DFT results

GaBiAl2O6 (space group R3, no. 146), m/n superlattice, m = 2, n = 2
functional: HSE06
ρ_calc: 7.079 g/cm^3
average nearest-neighbour interatomic distance: 1.939 Å
cell parameter a: 5.123 Å
length of lattice vector c: 26.55 Å
mean Bi–neighbor distance (6 nearest neighbors): 2.346 Å
mean Ga–neighbor distance (6 nearest neighbors): 2.058 Å

TiNi2Pt2 (space group P2/c, no. 13), m/n superlattice, m = 2, n = 2
functional: r2SCAN
ρ_calc: 13.53 g/cm^3
average nearest-neighbour interatomic distance: 2.590 Å
cell parameter a: 11.04 Å
b-axis lattice constant: 5.361 Å
length of lattice vector c: 4.644 Å
conventional-cell β: 97.25 degrees

Ca2La2Zn2Al (space group R3m, no. 160), m/n superlattice, m = 4, n = 4
functional: r2SCAN
ρ_calc: 4.282 g/cm^3
average nearest-neighbour interatomic distance: 3.146 Å
cell parameter a: 5.228 Å
length of lattice vector c: 50.69 Å
mean Ca–neighbor distance (7 nearest neighbors): 3.265 Å
mean La–neighbor distance (7 nearest neighbors): 3.271 Å

Ti2Fe4AlGa (space group Pmma, no. 51), m/n superlattice, m = 2, n = 2
functional: PBEsol
ρ_calc: 7.219 g/cm^3
average nearest-neighbour interatomic distance: 2.477 Å
cell parameter a: 4.104 Å
b-axis lattice constant: 5.677 Å
length of lattice vector c: 8.209 Å
mean Al–neighbor distance (8 nearest neighbors): 2.496 Å

TiGaRuIr (space group R-3m, no. 166), m/n superlattice, m = 2, n = 2
functional: r2SCAN
ρ_calc: 12.12 g/cm^3
average nearest-neighbour interatomic distance: 2.604 Å
cell parameter a: 4.293 Å
length of lattice vector c: 21.17 Å
mean Ga–neighbor distance (8 nearest neighbors): 2.643 Å
mean Ti–neighbor distance (8 nearest neighbors): 2.628 Å

Ca4AgAuN2 (space group C2/m, no. 12), m/n superlattice, m = 2, n = 2
functional: r2SCAN
ρ_calc: 5.115 g/cm^3
average nearest-neighbour interatomic distance: 2.509 Å
cell parameter a: 18.27 Å
b-axis lattice constant: 3.566 Å
length of lattice vector c: 9.834 Å
conventional-cell β: 90.03 degrees

AuAlZn (space group P4/nmm, no. 129), m/n superlattice, m = 3, n = 3
functional: r2SCAN
ρ_calc: 8.834 g/cm^3
average nearest-neighbour interatomic distance: 2.597 Å
cell parameter a: 4.187 Å
length of lattice vector c: 18.61 Å
mean Al–neighbor distance (4 nearest neighbors): 2.584 Å
mean Zn–neighbor distance (4 nearest neighbors): 2.627 Å

TiPtCuAu (space group I-4m2, no. 119)
functional: r2SCAN
ρ_calc: 14.00 g/cm^3
average nearest-neighbour interatomic distance: 2.732 Å
cell parameter a: 3.863 Å
length of lattice vector c: 8.004 Å
mean Cu–neighbor distance (12 nearest neighbors): 2.765 Å

Mg4Ru2CuAg (space group P4/mmm, no. 123), m/n superlattice, m = 1, n = 1
functional: r2SCAN
ρ_calc: 6.318 g/cm^3
average nearest-neighbour interatomic distance: 2.714 Å
cell parameter a: 4.247 Å
length of lattice vector c: 6.859 Å
mean Cu–neighbor distance (12 nearest neighbors): 2.800 Å
mean Ag–neighbor distance (12 nearest neighbors): 2.842 Å

BaSr2CaIr4 (space group Pm, no. 6), m/n superlattice, m = 1, n = 1
functional: r2SCAN
ρ_calc: 8.374 g/cm^3
average nearest-neighbour interatomic distance: 2.717 Å
cell parameter a: 5.651 Å
b-axis lattice constant: 4.556 Å
length of lattice vector c: 8.641 Å
conventional-cell β: 91.70 degrees

Ag4PtAu (space group P-3m1, no. 164), m/n superlattice, m = 2, n = 2
functional: r2SCAN
ρ_calc: 13.52 g/cm^3
average nearest-neighbour interatomic distance: 2.857 Å
cell parameter a: 2.857 Å
length of lattice vector c: 28.62 Å
mean Au–neighbor distance (12 nearest neighbors): 2.898 Å
mean Pt–neighbor distance (12 nearest neighbors): 2.864 Å

PtRhIn4 (space group P4/mmm, no. 123), m/n superlattice, m = 1, n = 1
functional: r2SCAN
ρ_calc: 9.716 g/cm^3
average nearest-neighbour interatomic distance: 2.747 Å
cell parameter a: 4.505 Å
length of lattice vector c: 6.376 Å
mean Rh–neighbor distance (8 nearest neighbors): 2.741 Å
mean Pt–neighbor distance (8 nearest neighbors): 2.778 Å

Mg4ZnSiAl4 (space group Pmmm, no. 47), m/n superlattice, m = 1, n = 1
functional: PBEsol
ρ_calc: 2.759 g/cm^3
average nearest-neighbour interatomic distance: 2.777 Å
mean Zn–neighbor distance (12 nearest neighbors): 2.968 Å
mean Si–neighbor distance (12 nearest neighbors): 2.958 Å

CrMnAsP (space group P21), 2 + 2 superlattice
functional: PBEsol
ρ_calc: 6.938 g/cm^3
average nearest-neighbour interatomic distance: 2.301 Å
cell parameter a: 5.360 Å
b-axis lattice constant: 5.988 Å
length of lattice vector c: 6.348 Å
conventional-cell β: 90.07 degrees

Nb2S (space group P4/nmm, no. 129)
functional: r2SCAN+D3(BJ)
ρ_calc: 7.139 g/cm^3
average nearest-neighbour interatomic distance: 2.564 Å
cell parameter a: 3.330 Å
length of lattice vector c: 9.139 Å
mean Nb–neighbor distance (4 nearest neighbors): 2.647 Å

CaCoAuSiGe (space group Imm2, no. 44), m/n superlattice, m = 1, n = 1
functional: PBEsol
ρ_calc: 7.704 g/cm^3
average nearest-neighbour interatomic distance: 2.546 Å
cell parameter a: 4.065 Å
b-axis lattice constant: 4.109 Å
length of lattice vector c: 10.24 Å
mean Si–neighbor distance (5 nearest neighbors): 2.402 Å

NiPtO4 (space group P-3m1, no. 164), m/n superlattice, m = 4, n = 4
functional: r2SCAN+rVV10
ρ_calc: 8.280 g/cm^3
average nearest-neighbour interatomic distance: 1.958 Å
cell parameter a: 2.963 Å
length of lattice vector c: 33.53 Å
mean Ni–neighbor distance (6 nearest neighbors): 1.916 Å
mean Pt–neighbor distance (6 nearest neighbors): 2.001 Å

YZnAsO (space group P4/nmm, no. 129)
functional: r2SCAN
ρ_calc: 5.907 g/cm^3
average nearest-neighbour interatomic distance: 2.394 Å
cell parameter a: 3.940 Å
length of lattice vector c: 8.881 Å
mean Y–neighbor distance (4 nearest neighbors): 2.247 Å
experiment: a = 3.942, c = 8.84 Å (single crystal, single-crystal X-ray diffraction)

CoIn2 (space group I4/mcm, no. 140)
functional: PBEsol
ρ_calc: 8.748 g/cm^3
average nearest-neighbour interatomic distance: 2.649 Å
cell parameter a: 6.230 Å
length of lattice vector c: 5.645 Å
mean In–neighbor distance (15 nearest neighbors): 3.192 Å
experiment: CoIn2 (CuMg2 type, Fddd): density = 8.68 g/cm³

SnPbTe2 (space group P-6m2, no. 187), m/n superlattice, m = 2, n = 2
functional: r2SCAN
ρ_calc: 7.046 g/cm^3
average nearest-neighbour interatomic distance: 3.239 Å
cell parameter a: 4.475 Å
length of lattice vector c: 15.79 Å
mean Pb–neighbor distance (6 nearest neighbors): 3.280 Å
mean Sn–neighbor distance (6 nearest neighbors): 3.223 Å

InAl2NAsP (space group Pm, no. 6), m/n superlattice, m = 1, n = 1
functional: r2SCAN
ρ_calc: 4.127 g/cm^3
average nearest-neighbour interatomic distance: 2.182 Å
cell parameter a: 6.597 Å
b-axis lattice constant: 3.805 Å
length of lattice vector c: 9.254 Å
conventional-cell β: 90.02 degrees

Zr3Ru2Ir (space group P4/mmm, no. 123)
functional: r2SCAN
ρ_calc: 10.58 g/cm^3
average nearest-neighbour interatomic distance: 2.827 Å
cell parameter a: 3.290 Å
length of lattice vector c: 9.686 Å
mean Zr–neighbor distance (8 nearest neighbors): 2.832 Å

SnPbO2 (space group Pmm2, no. 25), m/n superlattice, m = 3, n = 3
functional: r2SCAN+D3(BJ)
ρ_calc: 7.962 g/cm^3
average nearest-neighbour interatomic distance: 2.226 Å
cell parameter a: 3.886 Å
b-axis lattice constant: 11.71 Å
length of lattice vector c: 4.920 Å
mean Sn–neighbor distance (4 nearest neighbors): 2.207 Å

ordered GaAs0.5P0.5 (space group Pca2_1, no. 29), m/n superlattice, m = 2, n = 2
functional: HSE06
ρ_calc: 4.712 g/cm^3
average nearest-neighbour interatomic distance: 2.388 Å
cell parameter a: 6.799 Å
b-axis lattice constant: 7.864 Å
length of lattice vector c: 6.468 Å
mean P–neighbor distance (4 nearest neighbors): 2.375 Å

Sr6Sn2O (space group P-3m1, no. 164)
functional: PBEsol
ρ_calc: 4.655 g/cm^3
average nearest-neighbour interatomic distance: 2.787 Å
cell parameter a: 7.300 Å
length of lattice vector c: 6.022 Å
average distance between each Sr atom and its closest neighbour: 2.548 Å

SrRhNiBi2 (space group P4/nmm, no. 129)
functional: r2SCAN
ρ_calc: 9.528 g/cm^3
average nearest-neighbour interatomic distance: 2.810 Å
cell parameter a: 4.714 Å
length of lattice vector c: 10.46 Å
mean Bi–neighbor distance (4 nearest neighbors): 2.684 Å

Sc4As2BiSb (space group R-3m), 2 + 2 superlattice
functional: r2SCAN
ρ_calc: 5.882 g/cm^3
average nearest-neighbour interatomic distance: 2.810 Å
cell parameter a: 4.009 Å
length of lattice vector c: 80.36 Å
mean Sb–neighbor distance (6 nearest neighbors): 2.923 Å
mean Bi–neighbor distance (6 nearest neighbors): 2.985 Å

Sc3BiSeS (space group Pmmm, no. 47), m/n superlattice, m = 1, n = 1
functional: r2SCAN
ρ_calc: 5.771 g/cm^3
average nearest-neighbour interatomic distance: 2.699 Å
cell parameter a: 3.925 Å
b-axis lattice constant: 5.645 Å
length of lattice vector c: 11.82 Å
mean S–neighbor distance (6 nearest neighbors): 2.731 Å

In2SeSH2 (space group Pm, no. 6), m/n superlattice, m = 2, n = 2
functional: HSE06+D3
ρ_calc: 3.972 g/cm^3
average nearest-neighbour interatomic distance: 1.967 Å
cell parameter a: 3.944 Å
b-axis lattice constant: 21.26 Å
length of lattice vector c: 3.945 Å
conventional-cell β: 120.0 degrees

Co2AlGaGe2 (space group Pmc2_1, no. 26), m/n superlattice, m = 1, n = 1
functional: r2SCAN
ρ_calc: 6.989 g/cm^3
average nearest-neighbour interatomic distance: 2.372 Å
cell parameter a: 3.948 Å
b-axis lattice constant: 5.589 Å
length of lattice vector c: 7.750 Å
mean Ga–neighbor distance (10 nearest neighbors): 2.652 Å

Rb2AlGaS4 (space group C2, no. 5), m/n superlattice, m = 1, n = 1
functional: HSE06
ρ_calc: 2.507 g/cm^3
average nearest-neighbour interatomic distance: 2.532 Å
cell parameter a: 12.44 Å
b-axis lattice constant: 7.175 Å
length of lattice vector c: 5.876 Å
conventional-cell β: 88.64 degrees

BaSrSe4Te2 (space group P-4, no. 81), m/n superlattice, m = 1, n = 1
functional: HSE06
ρ_calc: 5.733 g/cm^3
average nearest-neighbour interatomic distance: 2.772 Å
cell parameter a: 7.475 Å
length of lattice vector c: 4.127 Å
mean Ba–neighbor distance (14 nearest neighbors): 3.642 Å
mean Sr–neighbor distance (14 nearest neighbors): 3.581 Å